DFT results

Zr2N2Se (P63/mmc) (-1% biaxial strain in the (0001) plane) was studied in HSE06, where its calculated band gap equals 1.13 eV.
SnC (P3m1) ((0001) plane strained biaxially by +2.4%) was studied in optB88-vdW (remark: doubtful: the pseudopotential, basis or grid may have caused an error), where its calculated band gap equals 1.26 eV.
TlAs (P4/nmm) was studied in LDA, where its calculated band gap equals 0.00 eV.
HfSn3O8 (I-42m) was studied in BEEF-vdW, where its calculated band gap equals 1.62 eV.
orthorhombic SiS2 (Ibam) (+3.6% shear, axes [100] and [010]) was studied in HSE06+D3(BJ), where its calculated band gap equals 3.86 eV.
In the lab, KCu3S2 (C2/m) shows a band gap of 1.46 eV (powder, UV-vis absorption). Within HSE06, KCu3S2 (P-3m1) is found to have a calculated band gap of 2.38 eV.
InAl3PSb3 (Pmm2) was studied in HSE06, where its calculated band gap equals 1.13 eV.
KLi2Sb (Pmmn) (on the lattice of KLi2As) was studied in r²SCAN, where its calculated band gap equals 1.35 eV.
CaZrHf2O7 (C2) (under biaxial strain of +2% in the (001) plane, other dimensions fixed) was studied in r²SCAN+rVV10, where its calculated band gap equals 4.87 eV.
Within rev-vdW-DF2, Ca4Ir2InGaN2 (I4/mmm) is found to have a calculated band gap of 0.00 eV.
In experiments on TaN (P-62m), the band gap is 0 eV (ε, hexagonal, a metal, no gap). Within r²SCAN, epsilon-TaN (P-62m) is found to have a calculated band gap of 0.00 eV.
Na2LaScSeS3 (Pm) (on the lattice of Na2YScSeS3) was studied in PBE0, where its calculated band gap equals 3.26 eV.
Within vdW-DF, CaPdAuZn (R3m) is found to have a calculated band gap of 0.00 eV.
BeZn3Se3Te (R3m) was studied in DSH, where its calculated band gap equals 2.31 eV.
Within HSE06, Ga3SbN3As (P3m1) is found to have a calculated band gap of 0.00 eV.
Zr2MnRh (P4/mmm) was studied in OFR2, where its calculated band gap equals 0.00 eV.
Within BEEF-vdW, HfZr3Ta4N4 (I4mm) is found to have a calculated band gap of 0.00 eV.
Within SCAN, Nb2TiMo (F-43m) is found to have a calculated band gap of 0.00 eV.
Ti5Ga (Cmmm) (under uniaxial strain of +1% in the [001] direction) was studied in HSE06, where its calculated band gap equals 0.00 eV.
RhPt2Zn3 (P4/mmm) was studied in HISS, where its calculated band gap equals 0.00 eV.
Within HSE03, CaFe2S4 (I4/m) is found to have a calculated band gap of 2.34 eV.
Within mBEEF, HfGaAs (P4/nmm) is found to have a calculated band gap of 0.00 eV.
Within SCAN, PbSn4SeTe4 (I4/mmm) is found to have a calculated band gap of 0.00 eV.
BaSr2CaTe4 (P2/m) (+1% biaxial strain in the (100) plane, other dimensions held) was studied in HISS, where its calculated band gap equals 2.68 eV.
As measured, unstrained CuCrO2 (R-3m) has a band gap of 3.2 eV. Within HSE06, CuCrO2 (Cmcm) (-1.5% uniaxial strain along [100]) is found to have a calculated band gap of 3.25 eV.
Within HSE06, LiCo2P2 (I4/mmm) (fixed MgCo2P2 cell) is found to have a calculated band gap of 0.00 eV.
Sc4GaAlN6 (Amm2) was studied in HSE06, where its calculated band gap equals 1.66 eV.
Cs3TaO8 (I-42m) was studied in PBE0@PBE, where its calculated band gap equals 6.35 eV.
Within LC-ωPBE, RbK3Na2As2 (P3m1) is found to have a calculated band gap of 4.81 eV.
Within r²SCAN, TlTeO3F (P21/m) is found to have a calculated band gap of 1.79 eV.
Within HSE06, Mg3MoP4 (Pmn21) (under uniaxial strain of +1% in the [100] direction) is found to have a calculated band gap of 1.21 eV.
RbPbIrH6 (F-43m) was studied in PBEsol, where its calculated band gap equals 2.05 eV.